Computed values

Crystal, Space group, System, Functional, Result, observed
Mn4Se3Te, Pmm2, -, r2SCANh, calculated minimum vertical band gap 1.691 eV; highest spin magnetic moment among all atomic sites 4.385 μ_B, -
Al2GaAs3, I-4m2, -, DFT (PBE), calculated minimum vertical band gap 1.071 eV, -
TiO2 (titania), Pnma, -, PBE0, calculated minimum vertical band gap 5.417 eV, "TiO2 (anatase, I41/amd): smallest direct gap = 3.5 eV"
Ga3Al2N5, I-4m2, +1% [100] uniaxial strain, PBE+D3(BJ), calculated minimum vertical band gap 2.246 eV, "Al0.4Ga0.6N (alloy, wurtzite, P63mc): band gap = 4.22 eV (film, 295 K, optical transmission)"
La3Ti2N3O4, I-4m2, -, r2SCAN meta-GGA, calculated minimum vertical band gap 1.339 eV, -
TiSnS4, P-3m1, -, PBE+D3(BJ), calculated minimum vertical band gap 0.549 eV, -
LaLuAl2O6, I-42m, +1.2% [001] uniaxial strain, HSE06@PBE, calculated minimum vertical band gap 5.511 eV, -
W3MoS6Te2, Pm, -, r2SCAN+D3(BJ), calculated minimum vertical band gap 1.480 eV, -